crystal & symmetry & system & theory & remark & result & experiment \\
\hline
CsYCdSe3 & Cmcm & on the r2SCAN+rVV10 structure & HSE06 with spin-orbit coupling & - & computed smallest direct gap 3.02 eV & optical gap = 2.54 eV (for light along the 11.1 Å axis, at an unstated temperature, by optical absorption, on a single crystal) \\
Gd(NO3)(OH)2 & P2_1 & - & r2SCAN0 & - & computed smallest direct gap 6.95 eV & - \\
A15 Nb3Pb & - & - & HSE06 & - & cell volume per atom 18.9 Å³/atom & volume = 18.96 Å³/atom (diffraction) \\
chalcopyrite CdSnAs2 & I-42d & - & revPBE & - & unit-cell parameter a 6.270 Å; c-axis length 12.276 Å & a = 6.09, c = 11.94 Å \\
Tl2Hg3S4 & C2/c & - & r2SCAN+rVV10, corrected for spin-orbit coupling & - & computed energy gap 1.76 eV & optical gap = 2.05 eV (at an unstated temperature) \\
CdCl2-type CoCl2 & - & - & r2SCAN+rVV10, with HSE06's ε∞ & - & static k value 5.4 & - \\
Ni2Si & Pnma & - & r2SCAN+D3 & - & bulk elastic modulus 226 GPa & bulk modulus = 147 GPa (orthorhombic Pbnm, x-ray diffraction) \\
SbTeI & C2/m & - & r2SCANh & - & enthalpy of formation -0.27 eV per atom & formation enthalpy = -55.9 kJ/mol (at 298 K, by electromotive force measurements) \\
lithiophilite (LiMnPO4) & - & - & HSE06 & - & computed smallest direct gap 5.54 eV & - \\
rutile SnO2 & - & - & HSE06+D3 & - & static k value 10.8 & static permittivity = 12.5 \\
ErPdSb & F-43m & - & PBE & - & unit-cell parameter a 6.562 Å & a = 6.472 Å (single crystal, single-crystal X-ray diffraction) \\
chalcopyrite CuInTe2 & - & - & r2SCAN+rVV10 & - & bulk elastic modulus 52 GPa & bulk modulus = 36 GPa \\
BiCdO2Cl & P21/m & on the r2SCAN+rVV10 structure & PBE0 & - & computed energy gap 4.88 eV & - \\
monoclinic ZrO2 & P2_1/c & - & r2SCAN & - & computed energy gap 4.14 eV & band gap = 5.5 eV \\
AgAsSe2 & R-3m & - & HSE06 & - & cell volume per atom 21.5 Å³/atom & volume = 22.54 Å³/atom (diffraction) \\
calcite-type CoCO3 & - & - & AM05 & - & bulk elastic modulus 131 GPa & bulk modulus = 125 GPa \\
chalcopyrite-type ZnGeP2 & - & - & PBEsol, at 300 K with vibrations, on the crystal relaxed again in that & - & cell volume per atom 19.8 Å³/atom & volume = 20.05 Å³/atom (diffraction) \\
O'3-NaNiO2 & C2/m & - & vdW-DF2, Reuss's bound, as under hydrostatic pressure & - & bulk elastic modulus 97 GPa & bulk modulus = 119.6 GPa (monoclinic Jahn-Teller distorted layered, 290 K, high-pressure neutron powder diffraction) \\
K2Mo3O10 & C2/c & - & revPBE+D3 & - & enthalpy of formation -1.95 eV per atom & - \\
ilmenite-type NiTiO3 & - & at the r2SCAN-D3 optimized geometry & HSE06 & on the structure from r²SCAN+D3 & ε_inf 5.18 & - \\
Co2Si & Pnma & - & PBE & - & Co spin magnetic moment ms 0.44 μB & - \\
TaCl3 & C2/m & - & optB86b-vdW & - & enthalpy of formation -1.39 eV per atom & TaCl3 (phase not stated): formation enthalpy = -130.5 kcal/mol (298 K) \\
Hg3AsS4Br & P6_3mc & - & r2SCAN+rVV10 & - & enthalpy of formation -0.28 eV per atom & - \\
Tl2TeBr6 & P4/mnc & cell and ions relaxed in r2SCAN+rVV10 & HSE06 & - & computed energy gap 2.62 eV & optical gap = 2.06 eV (optical) \\